First-principles data

| compound | space group | case | method | remark | result | experimental value |
|---|---|---|---|---|---|---|
| GaAg₂BO₄ | I-4 | - | r2SCAN | - | density 6.65 g/cm³; energy above competing phases 77 meV/atom; cohesive energy 4.74 eV/atom | - |
| 3C-silicon carbide | - | - | HSE06 | - | calculated band gap 2.2 eV | band gap = 2.36 eV (3C, 298 K) |
| Ag2BeSiTe4 | I-4 | - | r2SCAN+rVV10 | - | shear modulus 20 GPa; Young's modulus 52 GPa | - |
| Cu₃Cs₄F₁₀ | C2/m | - | r2SCAN+U+rVV10 | - | shear modulus 13 GPa; Young's modulus 34 GPa | - |
| scheelite strontium tungstate | - | - | HSE06 | - | calculated band gap 6.0 eV | - |
| CrGeO₂ | R-3m | - | r2SCAN | - | largest atomic moment 2.37 μB; magnetisation 0.00 T; size of the spin polarisation at Fermi level 0.00 %; lead of parallel spins over the best other order -43 meV per magnetic atom | - |
| ZnCu₂SiTe₂S₂ | C2 | neutral Va_Cu, Cu-rich limit | r2SCAN | - | formation energy 0.2 eV | - |
| VSnO₄ | I4₁md | - | r2SCAN+U | - | shear modulus 103 GPa; Young's modulus 266 GPa | - |
| PdGe7Te16 | I-4 | - | r2SCAN+rVV10 | - | bulk modulus 25 GPa | - |
| monoclinic Cu₂SiS₃ | - | - | HSE06 | - | calculated band gap 2.5 eV | band gap = 2.56 eV (powder) |
| chalcopyrite silver gallium sulfide | - | - | HSE06 | - | magnetic moment 0.0 μB/atom | - |
| ZrGe | Pnma | (210) surface | r2SCAN | on (210), next to Zr | barrier to splitting adsorbed H2 in r2SCAN 0.67 eV; barrier to splitting gaseous H2 in r2SCAN 0.33 eV; energy of H2's fragments side by side in r2SCAN 0.20 eV; transition-state energy for splitting H2 in r2SCAN 0.33 eV | - |
| GaZnTi₆ (1 1 0) | Pm-3 | - | r2SCAN | - | surface energy 2.1 J/m2 | - |
| Cr₇AuMn₁₆O₃₂ | P-1 | - | HSE06 | - | formation energy -2.0 eV/atom | - |
| Ni₃Ca₄C₅ (0 0 1) | C2/m | - | r2SCAN | on (001), next to C and Ca | barrier to splitting adsorbed H2 in r2SCAN 0.31 eV; barrier to splitting gaseous H2 in r2SCAN 0.16 eV; energy of H2's fragments side by side in r2SCAN -0.56 eV; transition-state energy for splitting H2 in r2SCAN 0.16 eV | - |
| ordered Mg₀.₈Cd₀.₂Se | P3m1 | neutral Va_Se, Se-rich limit | r2SCAN+rVV10 | - | formation energy 2.9 eV | - |